Benchmark for FeSO4 (Pnma)

Volume
- calculated, rVV10: 12.05 Å³/atom
- calculated, PBE0: 12.04 Å³/atom
- calculated, vdW-DF2: 12.68 Å³/atom
- calculated, DFT-PBEsol: 11.67 Å³/atom
- calculated, optB88-vdW: 11.9 Å³/atom
- calculated, r²SCAN0: 11.72 Å³/atom
- calculated, DFT-HSE06: 12.06 Å³/atom
- calculated, revTPSS: 11.99 Å³/atom
- calculated, revPBE: 12.89 Å³/atom
- calculated, r²SCAN+U: 11.92 Å³/atom
- calculated, DFT-PBE: 12.31 Å³/atom
- calculated, HSEsol: 11.6 Å³/atom
- calculated, DFT-r2SCAN: 11.8 Å³/atom
- calculated, DFT (LDA): 10.94 Å³/atom
- measured: 11.81 Å³/atom (293 K, diffraction)